In experiments on GeO2 (rutile-type, P42/mnm) at ambient pressure, the highest zone-centre phonon is 873 cm⁻¹ (300 K, micro-Raman spectroscopy). According to r2SCAN+D3(BJ)-ATM, rutile GeO2 (P42/mnm) (at 15 GPa) (remark: without LO-TO splitting) has a highest Γ-point phonon frequency of 932 cm-1.
Experimentally, ZrRh (Pm-3m) has a volume of 17.89 Å³/atom (diffraction). At the LDA level, B2 ZrRh shows a mean atomic volume of 16.8 Å³/atom.
According to PBE, Li6PBi (P-6m2, hexagonal) ((0001) biaxial strain, ε_∥ = +1.5%, ε_⊥ = 0) has a lowest zone-center optical phonon frequency (negative if imaginary) of 75.69 cm-1.
According to TPSS, niobium molybdenum nitride (NbMoN2) (P-3m1, trigonal) (-3% strain along the [0001] axis, no transverse cell relaxation) has an electronic DOS in a window of about ±0.2 eV centered on the Fermi energy of 0.368 states/eV per atom.
According to WC, CoPtPdNi (Cmmm) has an electronic DOS in a window of about ±0.2 eV centered on the Fermi energy of 1.226 states/eV per atom, a spin polarisation in the vicinity of the Fermi level of -62.89 % and a largest local spin magnetic moment μ_spin of 1.926 μ_B.
According to LDA, cadmium zinc telluride (Cd3ZnTe4) (Cm, monoclinic) (under biaxial strain of +1.5% in the (001) plane) has an average electron effective mass of 0.06 mₑ.
When Si0.5Ge0.5 (diamond-type random alloy, Fd-3m) is measured, the highest zone-centre phonon is 490 cm⁻¹ (film, 300 K, Raman scattering). At the PBE level, SiGe (P3m1, trigonal) (remark: without LO-TO splitting) shows a highest Γ-point phonon frequency of 466 cm-1.
According to PET-MAD-S 1.6+D3(BJ) (machine-learned potential), scandium gallium nitride (ScGaN2) (P4/mmm, tetragonal) (uniaxially strained by +1.6% along [110]) has an E_strained − E_unstrained of 2.605 meV atom⁻¹ and a σ (uniaxial, tension positive) of 4.864 GPa.
According to r2SCAN+D3(BJ), Al3As2Sb (P3m1, trigonal) (under biaxial strain of +1% in the (0001) plane) has a theoretical band gap E_g of 0.75 eV.
At the PBE level, a sheet of ZrMoSe2Te2 shows an electronic DOS in a window of about ±0.2 eV centered on the Fermi energy of 0.684 states/eV per atom.
As measured, TiAl (P4/mmm) has a formation enthalpy of -17.4 kcal/mol (298 K). According to PBEsol, B2 TiAl (Pm-3m) has a formation enthalpy of -0.27 eV per atom.
According to r2SCAN, ZrNi2 (Fd-3m) has a theoretical band gap E_g of 0.00 eV.
According to GFN1-xTB (tight binding), SnSi2Ge3 (P3m1) (+1% biaxial strain in the (0001) plane) has a mean atomic volume of 24.9 Å³/atom.
According to PBE+D3(BJ), Ga4Se3S (P3m1, trigonal) has a mean atomic volume of 23.6 Å³/atom.
At the PET-MAD-S 1.6 (machine-learned potential) level, CPb3 (P-4m2, tetragonal) shows a bulk modulus B_0 of 42 GPa.
According to PBEsol, SbO (Pm-3m, cubic) has an electronic DOS in a window of about ±0.2 eV centered on the Fermi energy of 0.231 states/eV per atom.
At the PBE level, intermetallic LiAg5Sn2 (Pm, monoclinic) shows a theoretical band gap E_g of 0.00 eV.
At the PBEsol level, intermetallic TaV4Mo (F-43m, cubic) (remark: doubtful) shows an electronic DOS in a window of about ±0.2 eV centered on the Fermi energy of 0.462 states/eV per atom.
According to SevenNet-l3i5 (machine-learned potential), W3Ge2Si4 (Fmm2) (-1.2% uniaxial strain along [010]) has a mean atomic volume of 14.2 Å³/atom.
According to PBE, indium copper oxide (InCuO) (Cmme, orthorhombic) (remark: doubtful: it relaxed to a cell whose proportions differ from the given one's by over 8%) has a mean atomic volume of 19.0 Å³/atom.
At the rSCAN level, Al4SbAs3 (P-43m) shows a theoretical minimum vertical band gap of 1.061 eV.
According to PBE, GeZn2PAs (P4mm, tetragonal) has a formation enthalpy of 0.10 eV per atom.
According to LDA, Zn2SSe (P3m1, trigonal) (under biaxial strain of -3.6% in the (0001) plane) has a theoretical band gap E_g of 1.37 eV.
According to MACE-MPA-0 (machine-learned potential), lanthanum cobalt titanium oxide (La2CoTiO6) (P4/mmm, tetragonal) has a lowest zone-center optical phonon frequency (negative if imaginary) of -96.14 cm-1.
According to SevenNet-0 (machine-learned potential), intermetallic Ir3Ni3Cd8 (C2/m, monoclinic) has a lowest zone-center optical phonon frequency (negative if imaginary) of 22.46 cm-1.
At the PBE+D3(BJ) level, SnO2 (P6222) (remark: doubtful) shows a directional harmonic mean hole mass ⟨1/m_h*⟩⁻¹ of 6.477 mₑ.
At the PBE level, magnesium copper zinc oxide (MgCuZn2O4) (P-42m, tetragonal) shows a magnetic moment of 0.12 μ_B/atom.
At the PBEsol level, SrTiGa4 (P6/mmm) shows a cell length c of 8.072 Å, a D_calc of 5.667 g/cm3 and an average nearest-neighbor distance of 2.655 Å.
At the PET-OMat-S (machine-learned potential) level, hafnium zirconium chromium fluoride (HfZr2CrF12) (R-3m, rhombohedral) shows a lowest zone-center optical phonon frequency (negative if imaginary) of -98.73 cm-1.
According to GFN1-xTB (tight binding), B2NP (R3m) (+1% biaxial strain in the (0001) plane) has a mean atomic volume of 9.1 Å³/atom.
At the PBEsol level, LiInO2 (R-3m) (-0.75% uniaxial strain along [0001]) shows a unit-cell parameter a of 3.179 Å, a cell length c of 14.84 Å, a D_calc of 5.897 g/cm3, an average nearest-neighbor distance of 2.203 Å, a minimum first-shell coordination distance d_min of Li of 2.234 Å and a maximum first-shell Li–neighbour separation r_max of 2.234 Å.
According to rev-vdW-DF2, Pb3SiC2 (P3m1, trigonal) has a D_calc of 8.997 g/cm3, an average nearest-neighbor distance of 2.264 Å, a unit-cell parameter a of 3.373 Å, a cell length c of 12.62 Å and an average distance from the Pb site to its first coordination shell of 2.365 Å.